Ba2TiPtO6 [Fm-3m] (with the lattice vectors of Ba2ZrPtO6) was studied in M05, where its theoretical minimum vertical band gap equals 3.427 eV. Mg5Y3 [I4/mmm] was studied in MS2, where its formation energy per atom equals -0.10 eV/atom. cubic aluminum antimonide (+1.5% shear, axes [110] and [001]) was studied in optB88-vdW, where its theoretical bandgap energy equals 1.16 eV. As measured, unstrained AlSb (F-43m) has a band gap of 1.6 eV. Within SOGGA, Y3AgAu2Cu3In3 [Imm2] is found to have a volume of 18.8 Å3/atom. Within DFT-r2SCAN, V2MoSi [Ama2] is found to have a lattice parameter a of 4.725 Å, a lattice constant b of 6.720 Å, a unit-cell parameter c of 6.726 Å, a density of 7.026 g/cm³ and a ⟨dNN⟩ of 2.429 Å. Within HSE06+D3, ZrS2Br2 [C2/m] ((001)-plane biaxial strain: +1%) is found to have a lattice parameter a of 6.820 Å, a lattice constant b of 12.17 Å, a unit-cell parameter c of 7.114 Å, a density of 3.792 g/cm³, a ⟨dNN⟩ of 2.421 Å and a smallest first-neighbour distance of sulfur of 2.038 Å. Within DFT-r2SCAN, TiWN2 [Pmmn] (remark: doubtful) is found to have a bulk resistivity at room temperature of 28.0 μΩ-cm. Within MACE-MPA-0 (machine-learned potential), Ba3Sc4O9 [R-3] is found to have an arithmetic mean of the Voigt and Reuss shear moduli of 62.24 GPa, an E_VRH of 159.2 GPa, a Poisson's ratio νH in the Hill approximation of 0.279, a vL (polycrystal) of 6.285 km s⁻¹, a polycrystalline transverse sound velocity of 3.479 km s⁻¹ and a Debye temperature from elastic wave velocities of 469.5 K. GeSnS3Te [P3m1] ((0001)-plane biaxial strain: -1%) was studied in r2SCAN+D3(BJ), where its electronic DOS in a window of about ±0.2 eV centered on the Fermi energy equals 0.294 states/eV per atom, its energy difference ΔE with respect to the unstrained lattice equals 2.052 meV per atom and its mean biaxial stress (tension positive) equals -1.449 GPa. Within PET-OMat-S+D3(BJ) (machine-learned potential), Zn3Cd2In2S8 [F222] is found to have a volume of 22.8 Å3/atom. Within r2SCAN+D3(BJ), Sb2O3 [P21/c] (-3.6% biaxial strain in the (010) plane) (remark: doubtful: it relaxed to a cell whose proportions differ from the given one's by over 8%) is found to have a theoretical minimum vertical band gap of 2.915 eV. As measured, unstrained Sb2O3 (Pccn) has a band gap of 3.32 eV (powder, UV-Vis diffuse reflectance). ScGe2SbSeS4 [Cm] was studied in HSE12+SOC, where its hole eff. mass (directional harmonic avg.) equals 0.335 m₀. ZrPtCuAl [F-43m] was studied in DFT-r2SCAN, where its electronic DOS in a window of about ±0.2 eV centered on the Fermi energy equals 0.340 states/eV per atom, its avg. Fermi velocity vF equals 3.911 10⁵ m/s, its Drude ħω_p (rms average over x, y and z) equals 2.839 eV and its ⟨ρλ⟩ (orientational average) equals 24.58 10⁻¹⁶ Ω m². Within DFT-r2SCAN, Cu2HgSiSe2S2 [Fmm2] is found to have a formation energy per atom of -0.43 eV/atom. Within DFT (LDA), Hf2CuH2 [I4/mmm] is found to have a volume of 11.4 Å3/atom. Within DFT-PBEsol, NaCeSe2 [R-3m] is found to have a magnetic moment of 0.25 μB per atom. CaScCu2Sn2 [P-3m1] was studied in DFT-PBEsol, where its softest optical mode frequency at q = 0 (negative if unstable) equals 67.34 cm-1. Within r2SCAN+SOC, HfZrAsN [R3m] is found to have a volume of 15.6 Å3/atom. Within DFT-HSE06, CaF2 (calcium fluoride) [Pnnm] is found to have a theoretical minimum vertical band gap of 8.979 eV. In the lab, CaF2 (fluorite, Fm-3m) shows a smallest direct gap of 11.7 eV (single crystal, Γ15-Γ1 interband transition, above exciton peak, reflection spectra). In4GaAs4Sb [R3m] was studied in AM05 (remark: doubtful: it includes the strain energy of another functional's geometry), where its formation energy per atom equals -0.20 eV/atom. Within DFT-PBEsol, Pt5Zn3 [R-3m] is found to have an electronic DOS in a window of about ±0.2 eV centered on the Fermi energy of 0.421 states/eV per atom, an arithmetic mean of the Voigt and Reuss shear moduli of 85.96 GPa, an E_VRH of 228.8 GPa, a C11 of 360.6 GPa, a C12 of 160.4 GPa and a C13 of 154.4 GPa. NiAlP [F-43m] was studied in AM05, where its softest optical mode frequency at q = 0 (negative if unstable) equals 264.7 cm-1. Li2CaSiSe4 [I-4] was studied in DFT (LDA), where its volume equals 24.7 Å3/atom. BaMgIn2 [Fm-3m] was studied in DFT (LDA), where its arithmetic mean of the Voigt and Reuss shear moduli equals 4.55 GPa, its E_VRH equals 13.15 GPa, its C11 equals 59.82 GPa, its C12 equals 29.34 GPa, its C44 equals 1.39 GPa and its Poisson's ratio νH in the Hill approximation equals 0.445.